First-principles data

When GaB4P4Sb (space group I-4) is calculated with PET-OMAD-S (machine-learned potential), the ΔE_f is -0.20 eV/atom. We ran DFT (PBEsol) on Pd2 Ti1 Zn1 (space group P4/mmm, no. 123) and found that its volume per atom is 14.6 Å³/atom. When Mg2 Nb1 O3 (space group Immm, no. 71) (keeping the Mg2VO3 lattice) is calculated with PET-OMat-S (machine-learned potential), the highest Γ-point phonon frequency of the simulation cell is 568.2 1/cm. We ran rMS-RPBEl on Al3 As4 In3 P2 (space group P3m1, no. 156) and found that its calculated electronic band gap is 0.76 eV. When Fe2 Mg1 O3 (space group Immm, no. 71) is calculated with MACE-MPA-0 (machine-learned potential), the volume per atom is 10.6 Å³/atom. When Mo1 N1 Zr1 (space group P4/nmm, no. 129) (uniaxial strain ∥ [110]: +1%) is calculated with DFT (PBEsol), the density of states within about 0.2 eV of the Fermi energy is 0.427 states/eV per atom, the intraband plasma frequency ω_p (isotropic average) is 5.181 eV, the directionally averaged resistivity–mean free path product is 11.57 10⁻¹⁶ Ω m², the E(ε) − E(0) is 1.870 meV atom⁻¹ and the longitudinal stress in uniaxial tension (+) or compression (−) is 4.441 GPa. We ran r²SCAN0 on Ga2 Se1 Si1 (space group I-42d, no. 122) (-0.5% equibiaxial strain in (100)) and found that its calculated direct band gap is 2.744 eV. We ran HSE06 hybrid DFT on O5 Sr2 W1 (space group C2/c, no. 15) (-1.2% equibiaxial strain in (001)) and found that its calculated electronic band gap is 3.92 eV. Experimentally, unstrained O5 Sr2 W1 (Pna21) has a band gap of 4.0 eV (powder, UV-vis diffuse reflectance). We ran r2SCAN meta-GGA on Au2 Cr1 O2 (space group P-3m1, no. 164) (-0.5% equibiaxial strain in (0001)) (remark: doubtful: the k-mesh, or the interpolation on it, may be too coarse) and found that its magnetic moment is 0.54 μB per atom. When Ca3 O1 Si1 (space group Imma, no. 74) (uniaxial strain ∥ [010]: -1.2%) is calculated with r2SCAN meta-GGA, the d_max from Ca to its first coordination shell is 2.361 Å and the avg. transverse strain ε_T is 0.218 %. When Bi1 F1 Te1 (space group P3m1, no. 156) (uniaxial strain ∥ [11-20]: +1.6%) is calculated with SevenNet-0+D3(BJ) (machine-learned potential) (remark: doubtful: it relaxed to a cell whose proportions differ from the given one's by over 8%), the volume per atom is 24.5 Å³/atom. We ran MS0 on Ag1 Au1 Ca1 Sr1 (space group F-43m, no. 216) and found that its ΔE_f is -0.51 eV/atom. When Al1 Mn1 Sn1 (space group I4mm, no. 107) is calculated with BEEF-vdW, the modulus of rigidity (Hill average) is 82.70 GPa, the VRH-averaged elastic modulus E is 202.1 GPa, the C11 is 215.5 GPa, the C12 is 72.71 GPa and the C13 is 85.64 GPa. When Mo3 Ru1 W2 (space group P4/mmm, no. 123) is calculated with optB88-vdW, the calculated electronic band gap is 0.00 eV. When Fe2 Hf1 Mn2 Si4 Zr1 (space group C222, no. 21) is calculated with SOGGA, the density of states within about 0.2 eV of the Fermi energy is 0.725 states/eV per atom, the spin polarization around the Fermi energy is -31.69 % and the max. atomic spin moment m_s is 2.288 μB. We ran DFT (PBEsol) on C1 Nb1 O1 Zr1 (space group P4/mmm, no. 123) and found that its C13 is 82.42 GPa, its C33 is 581.6 GPa, its C44 is 79.25 GPa, its intraband plasma frequency ω_p (isotropic average) is 7.288 eV, its bare in-plane plasma frequency ω_p,ab is 8.155 eV and its c-axis Drude plasma frequency is 5.136 eV. We ran r2SCAN meta-GGA on Au1 La1 Se2 (space group Pnnm, no. 58) (-1.5% equibiaxial strain in (010)) (remark: without LO-TO splitting) and found that its highest-frequency Γ mode without LO–TO splitting is 228 1/cm. When Ag1 Al2 Na1 S2 Te2 (space group C2, no. 5) is calculated with PET-OMAD-S (machine-learned potential) (remark: doubtful: the cell and its end members may not have kept one structure), the ΔE_mix vs. I212121 AgAlSTe and I212121 NaAlSTe is 3.804 meV atom⁻¹. We ran DFT (PBEsol) on Mn4 Sc1 Zr1 (space group F-43m, no. 216) and found that its calculated electronic band gap is 0.00 eV. We ran r2SCAN meta-GGA on Ag2 Ca2 Sr1 Zn1 (space group C2/m, no. 12) and found that its density is 4.705 g/cm3, its average nearest-neighbor distance ⟨d_NN⟩ is 3.191 Å, its lattice constant a is 10.59 Å, its b lattice parameter is 7.459 Å, its c is 8.454 Å and its interaxial angle β in the conventional cell is 108.4 deg. We ran SCAN+rVV10 on CuBiS2 (space group R-3m) and found that its ΔE_f is -0.21 eV/atom. Measurements on CuBiS2 (Pnma) find a formation enthalpy of -138.2 kJ/mol (298 K, EMF). We ran SCAN0 on Al1 O4 Sb1 (space group Cmcm, no. 63) (keeping the AlAsO4 lattice) and found that its calculated direct band gap is 4.478 eV. When O4 Pd3 (space group Cmmm, no. 65) is calculated with r2SCAN meta-GGA (remark: doubtful: two programs disagree under PBEsol), the ΔE_f is -0.28 eV/atom. When Ag1 Al1 Au1 In1 S2 Se2 (space group C2, no. 5) is calculated with LAK (remark: doubtful: it includes the strain energy of another functional's geometry), the ΔE_mix vs. C2 Au2InAlS2Se2 and C2 Ag2InAlS2Se2 is 28.11 meV atom⁻¹. When Ag1 Mg1 Ni1 Sc1 (space group F-43m, no. 216) is calculated with DFT (PBEsol), the volume per atom is 16.5 Å³/atom. We ran r²SCAN+D3(BJ)-ATM on Br1 La3 O4 (space group P4/mmm, no. 123) and found that its volume per atom is 19.8 Å³/atom. We ran HSE06 hybrid DFT on Zn2TiO4 (space group Imma) and found that its calculated electronic band gap is 3.16 eV. In experiments on Zn2TiO4 (cubic inverse spinel, Fd-3m), the optical gap is 3.56 eV (direct Tauc plot, phase assigned within multiphase powder, diffuse reflectance Tauc plot). We ran vdW-DF2 on Bi1 F12 Mg1 Sb1 (space group P1, no. 1) and found that its volume per atom is 14.2 Å³/atom. We ran DFT (PBEsol) on Bi1 La3 O12 Sc4 (space group P1, no. 1) (-2% equibiaxial strain in (001)) and found that its volume per atom is 12.9 Å³/atom. When L21 HfPd2Sn (-1.6% equibiaxial strain in (001)) is calculated with DFT (PBEsol), the wavenumber of the lowest-lying optical phonon at the Brillouin zone centre (negative if imaginary) is 92.63 1/cm. When Au1 Ba1 Mg2 Pt1 (space group I4mm, no. 107) is calculated with r2SCAN meta-GGA, the ΔE_f is -0.74 eV/atom. We ran HSE06 hybrid DFT on Ni1 Ti1 (space group P4/nmm, no. 129) (remark: without LO-TO splitting) and found that its highest-frequency Γ mode without LO–TO splitting is 275 1/cm.